DFT results

| compound | symmetry | case | method | remark | result | expt. |
|---|---|---|---|---|---|---|
| Pd2Si | Fm-3m | under biaxial strain of +1% in the (001) plane | BLYP | - | density of states N(E) averaged over approximately E_F ± 0.2 eV 0.522 states/eV per atom; average Fermi velocity 6.521 10⁵ m/s; strain energy per atom -1.824 meV/atom; ⟨σ_∥⟩ (tension positive) -0.777 GPa | - |
| Sn2PbSi5 | Cm | - | GGA-PBE | - | ⟨d_NN⟩ (Pb site, 4-fold coordination) 2.703 Å | - |
| hexagonal La2O3 | P-3m1 | - | GGA-PBE | without LO-TO splitting | highest-frequency Γ mode without LO–TO splitting 427 cm-1 | highest zone-centre phonon 408 cm⁻¹ (single crystal, Raman spectroscopy) |
| CsCrS2 | R-3m | - | MACE-MPA-0 (machine-learned potential) | - | volume 23 Å^3/atom | - |
| KAgBr2 | P-3m1 | under biaxial strain of -1.5% in the (0001) plane | GGA-PBEsol | - | volume 28 Å^3/atom | - |
| TaNbN2 | Pmm2 | +1.2% biaxial strain in the (100) plane | PET-MAD-S 1.6 (machine-learned potential) | - | volume 11 Å^3/atom | - |
| K3BiNb2O9 | P4mm | under biaxial strain of +3.6% in the (001) plane | GGA-PBE | - | density of states N(E) averaged over approximately E_F ± 0.4 eV 0.203 states/eV per atom; ⟨σ_∥⟩ (tension positive) 10.01 GPa | - |
| SnSi5C6 | P3m1 | under 10 GPa | PET-MAD-S 1.6 (machine-learned potential) | - | volume 11 Å^3/atom | - |
| ScInP2 | P4/mmm | - | r2SCAN meta-GGA | - | enthalpy of formation -0.8 eV atom⁻¹ | - |
| WSiO4 | F-43m | under 1.5 GPa | GGA-PBE | - | density of states N(E) averaged over approximately E_F ± 0.2 eV 0.840 states/eV per atom | - |
| Ba3TiO5 | I4/mcm | under 8 GPa | GGA-PBE | doubtful | direction-averaged hole mass m_h (harmonic mean) 1.186 m0 | - |
| Mo2Co2NiSi4 | P3m1 | under biaxial strain of +1.5% in the (0001) plane | GGA-PBEsol | - | density of states N(E) averaged over approximately E_F ± 0.2 eV 0.585 states/eV per atom; strain energy per atom 5.652 meV/atom; ⟨σ_∥⟩ (tension positive) 4.171 GPa | - |
| Ta2WMoP4 | Pmm2 | - | r2SCAN meta-GGA | - | calculated band gap 0.0 eV | - |
| B2 PtAl | Pm-3m | under biaxial strain of +1.5% in the (001) plane | r2SCAN meta-GGA | - | density of states N(E) averaged over approximately E_F ± 0.2 eV 0.328 states/eV per atom; strain energy per atom 1.885 meV/atom; ⟨σ_∥⟩ (tension positive) 0.268 GPa | - |
| GaP | - | - | TPSS | - | Poisson's ratio ν_H in the Hill approximation 0.228; calculated Vickers hardness (empirical relation) 7.959 GPa; aggregate compressional wave velocity V_P 6.071 km/s; polycrystalline shear wave velocity 3.604 km/s; Θ_D (elastic) 433.4 K | Poisson's ratio 0.307 (zincblende), Knoop hardness 9 GPa, longitudinal speed of sound 6.3 km/s, transverse speed of sound 3.75 km/s, Debye temperature 446 K (sphalerite) |
| Fe | Im-3m | under biaxial strain of -0.8% in the (001) plane | GGA-PBE | - | density of states N(E) averaged over approximately E_F ± 0.2 eV 0.870 states/eV per atom; average Fermi velocity 4.503 10⁵ m/s; DOS spin polarization near E_F 44.58 %; highest spin magnetic moment among all atomic sites 2.078 Bohr magnetons | unstrained Fe (bcc, Im-3m): ordered moment 2.22 μB (for Fe, polarised neutron diffraction) |
| MnZnO3 | R32 | under biaxial strain of +3% in the (0001) plane, other dimensions fixed | GGA-PBEsol | - | highest spin magnetic moment among all atomic sites 2.309 Bohr magnetons; ⟨σ_∥⟩ (tension positive) 12.83 GPa | - |
| CdZn2O3 | R3 | under 5 GPa | GGA-PBEsol | - | volume 13 Å^3/atom | - |
| Al5PAs4 | I-4 | -1.5% biaxial strain in the (001) plane | GFN1-xTB (tight binding) | - | strain energy per atom 2.653 meV/atom; ⟨σ_∥⟩ (tension positive) -1.343 GPa | - |
| Mn3Co3Ni2N2 | P4mm | - | PET-OMat-S (machine-learned potential) | - | volume 11 Å^3/atom | - |
| Al2NP | P-4m2 | under biaxial strain of +0.8% in the (110) plane | GGA-PBE | - | out-of-plane strain normal to (110) -0.724 % | - |
| HfTa3C2N2 | P3m1 | uniaxially strained by -2.4% along [0001] | SevenNet-l3i5 (machine-learned potential) | - | strain energy per atom 7.214 meV/atom; σ (uniaxial, tension positive) -8.005 GPa | - |
| LaBiFe2O6 | R32 | under 7.5 GPa | GGA-PBEsol | - | length of lattice vector a 5.385 Å; cell parameter along the c axis 12.81 Å; density ρ 8.601 g/cm3; average nearest-neighbor distance 2.005 Å; shortest center-to-vertex distance in the Fe coordination polyhedron 1.902 Å; longest Fe bond length in the first coordination shell 1.918 Å | - |
| SnCSi2O8 | C2 | - | MACE-MPA-0 (machine-learned potential) | - | enthalpy of formation -2.0 eV atom⁻¹ | - |